DFT results

Calculations on IrWO$_4$ (space group I4$_1$md) (+1.6% uniaxial strain along [100]) with DFT-r2SCAN yield a calculated band gap of 0.00 eV.
With vdW-DF-cx, we obtain for TlGaF6 (space group R-3) a calculated band gap of 2.47 eV.
With r²SCAN+D3(BJ), we obtain for Zr$_3$Se$_2$Te$_4$ (space group P$\bar{3}$m1) (-2.25% biaxial strain in the (0001) plane, other dimensions held) a calculated band gap of 0.00 eV.
Calculations on MoRu5CoAl5 (space group I-4m2) with DFT-HSE06 yield a calculated band gap of 0.00 eV.
Calculations on SrNiRuGe$_2$ (space group I$\bar{4}$m2) with vdW-DF-cx yield a calculated band gap of 0.00 eV.
Calculations on Ga$_2$TeS (space group R3m) (-1% uniaxial strain along [1-100]) with evGW0@r²SCAN yield a calculated band gap of 1.77 eV.
Calculations on Cs$_2$HfF$_4$I$_2$ (space group I4/mmm) with DFT-PBEsol yield a calculated band gap of 4.59 eV.
Calculations on Co$_3$RuAg$_6$Cu$_6$ (space group Pm) (-0.5% uniaxial strain along [100]) with DFT-HSE06 yield a calculated band gap of 0.00 eV.
With DFT-PBEsol, we obtain for Pd$_3$Al (space group Cmmm) a calculated band gap of 0.00 eV.
Calculations on MgAg$_2$SiTeSe$_3$ (space group Cm) (Cm order with 67% unlike pairs) with LAK yield a calculated band gap of 1.30 eV.
With v2-sregTM, we obtain for Ta$_7$Pd$_6$ (space group R$\bar{3}$m) (on the lattice of Ta7Ag6) a calculated band gap of 0.00 eV.
Calculations on AlGa (space group R-3m) with DFT-HSE06 yield a calculated band gap of 0.00 eV.
Calculations on Al$_2$Se$_3$ (space group I4$_1$md) with DFT-r2SCAN yield a calculated band gap of 3.10 eV. When Al2Se3 (defect wurtzite, P63mc) is measured, the band gap is 3.1 eV (300 K).
Calculations on Hf2Zr3Se4Te6 (space group Cm) (-4.5% uniaxial strain along [100], other dimensions held) with r²SCAN+D3(BJ) yield a calculated band gap of 0.00 eV.
Calculations on Al$_6$N$_4$PAs (space group P3m1) with rSCAN yield a calculated band gap of 0.00 eV.
Calculations on LaCuSb$_2$O$_7$Cl (space group P4/mmm) with revTPSS yield a calculated band gap of 0.00 eV.
Calculations on FeNb2Se6 (space group C2/m) with DFT-HSE06 yield a calculated band gap of 0.00 eV.
Calculations on Ti$_2$SiGeO$_8$ (space group I$\bar{4}$m2) (on the lattice of Hf2SiGeO8) with DFT-HSE06 yield a calculated band gap of 3.85 eV.
Calculations on BaRuPF (space group P4/nmm) (+2% uniaxial strain along [100]) with HSEsol yield a calculated band gap of 0.00 eV.
Calculations on monoclinic NaNiO$_2$ (+0.75% biaxial strain in the (001) plane) with DFT-PBEsol yield a calculated band gap of 0.00 eV.
Calculations on H$_6$FeO$_3$F$_3$ (space group R3m) with DFT-HSE06 (remark: not the ground state) yield a calculated band gap of 4.64 eV.
With DFT-HSE06, we obtain for TiVIr$_6$ (space group P$\bar{6}$m2) (at 5 GPa) a calculated band gap of 0.00 eV.
Calculations on CsNa$_2$TaSe$_3$O (space group Cm) (at 3 GPa) with DFT-r2SCAN yield a calculated band gap of 2.99 eV.
Calculations on HfSe$_3$ (space group P2$_1$/m) (+2% uniaxial strain along [100]) with HSE06+D3 yield a calculated band gap of 1.09 eV. In the lab, unstrained HfSe3 (ZrSe3 type, P21/m) shows an optical gap of 1.02 eV (diffuse reflectance spectroscopy).
With DFT-r2SCAN, we obtain for AuMn3N (space group P-4m2) (under biaxial strain of +1.5% in the (110) plane) a calculated band gap of 0.00 eV.
With DFT-PBEsol, we obtain for α-Mg$_2$P$_2$O$_7$ a calculated band gap of 5.21 eV.
With DD-RSH-CAM, we obtain for C$_2$Cl$_{16}$Si$_6$ (space group P$\bar{1}$) (at 1.5 GPa) a calculated band gap of 7.57 eV.
With GW (G0W0 from PBEsol), we obtain for rock-salt RbF (-2% uniaxial strain along [110]) a calculated band gap of 9.09 eV. Experiment gives unstrained RbF (Fm-3m) a band gap of 10.3 eV.
Calculations on Sb$_4$N$_6$O (space group Pnnm) with DFT-HSE06 yield a calculated band gap of 2.43 eV.
Calculations on KScTe2 (space group P63/mmc) with RS-DDH yield a calculated band gap of 1.47 eV.
Calculations on Pd$_4$Ag (space group R$\bar{3}$m) with DFT-PBEsol yield a calculated band gap of 0.00 eV.
Calculations on Ba$_4$SbTe$_2$I (space group Cmme) with HSE03 yield a calculated band gap of 0.77 eV.